formula  space group  system  theory  result  expt.
cubic SrF$_{2}$  Fm$\bar{3}$m  -  PET-OMat-S (machine-learned potential)  cell volume per atom 16.8 Å^3/atom  volume = 16.26 Å³/atom (diffraction)
cubic GaSb  -  (110)-plane biaxial strain: -1%  DFT (PBEsol)  density ρ 5.653 g/cm³; average nearest-neighbour interatomic distance 2.628 Å; minimum first-shell distance around Ga 2.628 Å; first-shell Ga bond distance (max.) 2.640 Å; ε$_{zz}$ (z normal to the (110) plane) 0.590 %  unstrained GaSb (F-43m): density = 5.62 g/cm³ (298 K)